Computed values

[r2SCAN] In2O3 (diindium trioxide) (Pbcn): atomic volume = 12.3 A^3/atom; vs experiment: In2O3 (R-3c): volume 12.61 Å³/atom (diffraction)
[HSE06] Al2Mo3O12 (aluminium molybdate) (Pbcn): atomic volume = 15.4 A^3/atom
[r2SCAN+U] Li3Ni5O10 (P1): atomic volume = 9.2 A^3/atom
[r2SCAN0] Y8TcSi7O28 (Cm): atomic volume = 13.1 A^3/atom
[r2SCAN+U] Ba7U7O24 (P1): atomic volume = 17.5 A^3/atom
[r2SCAN] LiGdS2 (R-3m): atomic volume = 20.9 A^3/atom
[r2SCAN] Y8As4S3 (C2/m): atomic volume = 24.3 A^3/atom
[r2SCAN] MnCo2Ga4 (P4/mmm): atomic volume = 13.7 A^3/atom
[r2SCAN+rVV10] BaBe(AsO4)F (Cc): atomic volume = 13.1 A^3/atom
[r2SCAN] Zr3InS (Cmcm): atomic volume = 21.1 A^3/atom
[r2SCAN] Sm4NiZn (F-43m): atomic volume = 25.6 A^3/atom
[r2SCAN] Hf2Zn3Al3 (Pmmm): atomic volume = 16.2 A^3/atom
[PBEsol] ErNiIn (P-62m): atomic volume = 18.9 A^3/atom
[r2SCAN+D4] Nb2Te (C2/m): atomic volume = 20.7 A^3/atom
[r2SCAN] Bi2In4O9 (Pbam): atomic volume = 15.5 A^3/atom
[r2SCAN] Hf3Cu2Ge3 (Cmcm): atomic volume = 16.4 A^3/atom